With revTPSS, we obtain for the neutral Si vacancy (V_Si) (site 5 of 7) in Si7C (space group C2/m) (32-atom host supercell, Si-rich regime) (remark: doubtful: it includes the strain energy of another functional's geometry) an energy of formation of 2.15 eV.
With DFT (LDA), we obtain for an Au dopant on a Pd site (Au_Pd) in palladium disulfide (space group Pbca) (1 out of 8) (remark: doubtful) a mean density of states in a window of roughly ±0.4 eV centred on EF of 0.324 states/eV per atom.
With optB86b-vdW, we obtain for a (110)-oriented cubic aluminum antimonide surface (film 4.4 angstroms in thickness) an electron affinity (EA) of 3.86 eV. Measurements on it find an electron affinity of 3.6 eV ((110) face, photoelectric threshold minus the band gap).
Calculations on a Mn dopant on a Ru site (Mn_Ru) (next to 1 Ge, 6 Ru and 6 Si) in Ru4GeSi3 (space group R3) (12.5% Mn doping) with DFT-r2SCAN (remark: doubtful: the moment doesn't fit the electron count, so bands are partly filled on this k-mesh) yield a total spin magnetic moment of the cell of 4.43 μ_B and a highest spin moment of any atom of 3.546 μ_B.
Calculations on a (110)-oriented TiVSi4 surface (space group F222) (film 4.1 angstroms in thickness) with DFT-PBE yield an average nearest-neighbor distance of 2.495 Å, a film thickness t from the outermost nuclear positions of 2.349 Å and a smallest interatomic separation of 2.447 Å.
With PBE+D4, we obtain for In2AlN3 (space group Cmc21) (remark: doubtful: it includes the strain energy of another functional's geometry) a formation energy from the elements of -0.53 eV per atom.
Calculations on a (010)-oriented InGaAs2 surface (space group Cm) (film 6.3 angstroms in thickness) with DFT (LDA) yield an ionization potential of 5.06 eV.
Calculations on the neutral Bi vacancy (V_Bi) (site 2 of 2) in GeBi4Te7 (space group P-3m1) (36-atom cell, chemical potentials of the pure elements) with vdW-DF-cx (remark: doubtful: it includes the strain energy of another functional's geometry) yield an energy of formation of 2.70 eV.
Calculations on a (10-10)-oriented ditantalum nitride surface (space group P-3m1) (film 10.8 angstroms in thickness) with DFT-r2SCAN (remark: doubtful: it includes the strain energy of another functional's geometry) yield a surface energy per unit area of 3.19 J/m^2.
With r2SCAN+rVV10, we obtain for a (10-10)-oriented hcp nickel surface (space group P63/mmc) (film 8.5 angstroms in thickness) a mean density of states in a window of roughly ±0.2 eV centred on EF of 1.290 states/eV per atom, a spin polarisation in the vicinity of the Fermi level of -78.48 % and a highest spin moment of any atom of 0.864 μ_B.
With DFT-PBEsol, we obtain for In substituting for Hg in KHgAs (space group P63/mmc) (1 in 8) a ΔE_sub of 0.44 eV.
Calculations on a (010)-oriented TiVO4 surface (space group Cmmm) (film 13.2 angstroms in thickness) with DFT-PBE yield a vacuum work function of 5.44 eV.
With DFT-PBE, we obtain for O substituting for N (site 1 of 2) in β-Si3N4 (space group P63/m) (1 in 16) a computed largest Eg near the Fermi energy of 3.632 eV and a computed E_LUMO − E_HOMO of 0.000 eV. Experiment gives undoped Si3N4 (γ, spinel, Fd-3m) a band gap of 5.05 eV.
Calculations on GeSiO4 (space group Cc) with rigid-ion Morse (force field) (remark: doubtful: it relaxed to a cell whose proportions differ from the given one's by over 8%) yield an atomic volume of 21.0 Å³ per atom.
Calculations on a (010)-oriented tantala surface (space group Cmmm) (film 13.1 angstroms in thickness) with optB88-vdW yield an ionization potential of 5.88 eV.
Calculations on calcium chloride (space group Fm-3m) with DFT (LDA) yield an atomic volume of 23.3 Å³ per atom. Experimentally, CaCl2 (Pnnm) has a volume of 28.09 Å³/atom (diffraction).